scotlandite (lead sulphite) was studied in MS2, where its theoretical bandgap energy equals 3.50 eV. The (010) surface of GeSnO4 (space group Cmmm) (9.8 Å film) was studied in HSE06@PBE, where its theoretical bandgap energy equals 2.43 eV. In experiments on bulk LiNbO3 (trigonal, R3c), the band gap is 4.0 eV. ilmenite lithium metaniobate(101̄1) (17.3 Å film) was studied in HSE06@PBE, where its theoretical bandgap energy equals 5.59 eV. Within HSE06@PBE, In₃Ga₃Al₂P₈ (indium gallium aluminum phosphide) (space group C2) is found to have a theoretical bandgap energy of 2.10 eV. The (010) surface of TiVSi4 (space group P2/c) (16.9 Å film) was studied in DFT-PBEsol, where its theoretical bandgap energy equals 0.00 eV. A (110) thin film of gallium mononitride (about 11 Å thick, with B for the outermost Ga) was studied in PBE0@PBE, where its theoretical bandgap energy equals 3.32 eV. Within DFT-PBEsol, the (11-20) surface of TiCrSe2 (space group P-3m1) (7.1 Å film) is found to have a theoretical bandgap energy of 0.00 eV. As measured, bulk InTe (tetragonal TlSe-type, I4/mcm) has a band gap of 0.4 eV (77 K, scanning tunnelling spectroscopy). Within rev-vdW-DF2, the (101) surface of tetragonal InTe (space group I4/mcm) (5.5 Å film) is found to have a theoretical bandgap energy of 0.37 eV. In the lab, InAs0.50Sb0.50 (alloy, zinc blende, F-43m) shows a band gap of 0.11 eV (film, 5 K, magneto-infrared transmission). Within DFT-PBE, the (11-20) surface of CuPt-ordered In2AsSb (space group R3m) (11.1 Å film) is found to have a theoretical bandgap energy of 0.46 eV. In the lab, bulk LiTaO3 (R3c) shows a band gap of 4.6 eV. ferroelectric lithium metatantalate(112̄0) (space group R3c) (10.3 Å film) was studied in RPBE, where its theoretical bandgap energy equals 3.43 eV. Experimentally, PbBi2Te4 (R-3m) has a band gap of 0.23 eV (an indirect gap, at 17 K, by angle-resolved photoemission, on a single crystal). rucklidgeite (PbBi₂Te₄) (space group R3̄m) was studied in optB86b-vdW, where its theoretical bandgap energy equals 0.57 eV. Within HSE06@PBE, a (110) film of KNaH2 (about 10 Å thick ({100} on the underlying cubic axes), with Rb for the outermost K) is found to have a theoretical bandgap energy of 3.23 eV. Within DFT-PBEsol, the Ir-Pd compound IrPd₃ (space group P3̄m1) is found to have a theoretical bandgap energy of 0.00 eV. The (100) surface of Mg3Zn2O5 (space group C2/m) (8.7 Å film) was studied in DFT-PBEsol (remark: doubtful: the gap is so narrow that the bands may be crossed or inverted), where its theoretical bandgap energy equals 0.11 eV. As measured, bulk GaP0.8As0.2 (alloy, F-43m) has a band gap of 2.06 eV (polycrystal, indirect, photovoltaic and luminescence). Within DFT (LDA), the (100) surface of Ga5P4As (space group Imm2) (3.9 Å film) is found to have a theoretical bandgap energy of 1.77 eV. Within vdW-DF-cx, a (112̄0)-oriented surface of Ru-Co-Ni compound RuCoNi (space group P3m1) (3.8 Å film) is found to have a theoretical bandgap energy of 0.00 eV. ordered Hf₀.₅Zr₀.₅S₂ (space group C2/m) was studied in HSE06@PBE, where its theoretical bandgap energy equals 1.89 eV. Measurements on bulk Sn2S3 (Pnma) find a band gap of 1.09 eV. Within HSE06@PBE, ottemannite ditin trisulfide(0 1 0) (5.7 Å film) is found to have a theoretical bandgap energy of 2.40 eV. In the lab, bulk InGaO3 (β-Ga2O3 type, C2/m) shows a band gap of 3.3 eV (approximate). Within PBE+D3(BJ), the (10-11) surface of InGaO3 (space group R-3) (8.6 Å film) is found to have a theoretical bandgap energy of 0.96 eV. Within DFT-PBE, the (100) surface of In5PAs4 (space group I-4m2) (8.7 Å film) is found to have a theoretical bandgap energy of 0.83 eV. Within DFT-r2SCAN, a (1 0 0)-oriented surface of Pb₃CdTe₄ (lead cadmium telluride) (space group C2/m) (7.3 Å film) is found to have a theoretical bandgap energy of 0.56 eV. When bulk CdCl2 (R-3m) is measured, the band gap is 6.4 eV (single crystal, near-normal-incidence reflectance). Within r²SCAN+D3(BJ), a freestanding sheet of cadmium dichloride (space group R3̄m) (5 layers) is found to have a theoretical bandgap energy of 4.17 eV. Within HSE06@PBE, Li2TaNbO6 (space group R-3) is found to have a theoretical bandgap energy of 4.73 eV. Experimentally, NaBiS2 (alloy, Fm-3m) has a band gap of 1.4 eV (nanostructure, optical absorption). sodium bismuth disulfide(0 1 0) (space group Fdd2) (8.7 Å film) was studied in DFT-PBE, where its theoretical bandgap energy equals 0.91 eV.